Calculated properties

When ScN (P6_3mc) (on the lattice of InN) is calculated with DFT-LDA (remark: without LO-TO splitting), the top optical phonon is 535 cm⁻¹. Experiment gives ScN (Fm-3m) a highest zone-centre phonon of 340.7 cm⁻¹ (film, spectroscopic ellipsometry).
We ran DFT (PBE) on GaAs (remark: without LO-TO splitting) and found that its top optical phonon is 252 cm⁻¹. Measurements on it find a highest zone-centre phonon of 267.5 cm⁻¹ (zone-centre TO phonon).
When GeSi7 (Pm) is calculated with DFT-LDA (remark: without LO-TO splitting), the top optical phonon is 508 cm⁻¹.
When GeSi3 (C2) is calculated with DFT (PBEsol) (remark: without LO-TO splitting), the top optical phonon is 514 cm⁻¹. Experiment gives Si0.75Ge0.25 (diamond-type random alloy, Fd-3m) a highest zone-centre phonon of 502 cm⁻¹ (film, 300 K, Raman scattering).
We ran PET-OMat-S (machine-learned potential) on In4Ga3N6As (R3m) (remark: without LO-TO splitting) and found that its top optical phonon is 649 cm⁻¹.
We ran DFT (PBE) on TaNbC2 (R-3m) (+3% biaxial strain in the (0001) plane, other dimensions held) (remark: without LO-TO splitting) and found that its top optical phonon is 615 cm⁻¹.
We ran r2SCAN+rVV10 on trigonal Se (P3_221) (-1.5% uniaxial strain along [11-20]) (remark: doubtful: it relaxed to a cell whose proportions differ from the given one's by over 8%; without LO-TO splitting) and found that its top optical phonon is 229 cm⁻¹. In the lab, unstrained Se (trigonal, P3121) shows a highest zone-centre phonon of 233 cm⁻¹ (vibrational spectroscopy).
When GaInN2 (R-3m) is calculated with DFT (PBE) (remark: without LO-TO splitting), the top optical phonon is 539 cm⁻¹.
When TaNbP2 (Imm2) (+2% biaxial strain in the (001) plane) is calculated with rev-vdW-DF2 (remark: without LO-TO splitting), the top optical phonon is 391 cm⁻¹.
When TeO2 (P4_2/mnm) is calculated with DFT (PBEsol) (remark: without LO-TO splitting), the top optical phonon is 527 cm⁻¹. In experiments on TeO2 (P43212), the highest zone-centre phonon is 786 cm⁻¹ (single crystal, 85 K, Raman scattering).
When C (Fd-3m) is calculated with LCBOP (force field) (remark: without LO-TO splitting), the top optical phonon is 1080 cm⁻¹. Experiment gives it a highest zone-centre phonon of 1332 cm⁻¹ (diamond, single crystal, T2g, Raman).
When Zr3GeO8 (Pmmm) is calculated with SevenNet-l3i5 (machine-learned potential) (remark: without LO-TO splitting), the top optical phonon is 665 cm⁻¹.
When InGaS2 (P-3m1) is calculated with optB88-vdW (remark: without LO-TO splitting), the top optical phonon is 315 cm⁻¹.
We ran MACE-MPA-0 (machine-learned potential) on Sc2In2AlN5 (R3m) (remark: without LO-TO splitting) and found that its top optical phonon is 637 cm⁻¹.
When α-Sn is calculated with GFN1-xTB (tight binding) (remark: without LO-TO splitting), the top optical phonon is 215 cm⁻¹. When Sn (alpha (diamond cubic), Fd-3m) is measured, the highest zone-centre phonon is 196.7 cm⁻¹ (film, 300 K, Raman mapping).
We ran r2SCAN+D3(BJ) on MgHgBi (F-43m) (remark: without LO-TO splitting) and found that its top optical phonon is 129 cm⁻¹.
When Ce2RuAlO6 (I4/m) is calculated with MACE-MPA-0 (machine-learned potential) (remark: without LO-TO splitting), the top optical phonon is 685 cm⁻¹.
When RbAuTe2 (P6_3/mmc) (on the lattice of RbYTe2) is calculated with MACE-MPA-0 (machine-learned potential) (remark: without LO-TO splitting), the top optical phonon is 116 cm⁻¹.
We ran DFT (PBE) on GaAlSb2 (P3m1) (remark: without LO-TO splitting) and found that its top optical phonon is 306 cm⁻¹.
We ran MACE-MPA-0+D3(BJ) (machine-learned potential) on GeHf2O6 (C2) (remark: without LO-TO splitting) and found that its top optical phonon is 859 cm⁻¹.
When chalcopyrite MgSiN2 is calculated with revPBE+D3 (remark: without LO-TO splitting), the top optical phonon is 875 cm⁻¹. Experimentally, MgSiN2 (wurtzite-derived orthorhombic, Pna21) has a highest zone-centre phonon of 1026 cm⁻¹ (powder, Raman).
We ran optB88-vdW on 1T-TiSe2 (at 6 GPa) (remark: without LO-TO splitting) and found that its top optical phonon is 317 cm⁻¹.
We ran DFT (PBE) on La2Pd2Bi (P4/mbm) (remark: without LO-TO splitting) and found that its top optical phonon is 148 cm⁻¹.
When NiAuSn8 (C222) is calculated with MACE-MPA-0 (machine-learned potential) (remark: without LO-TO splitting), the top optical phonon is 159 cm⁻¹.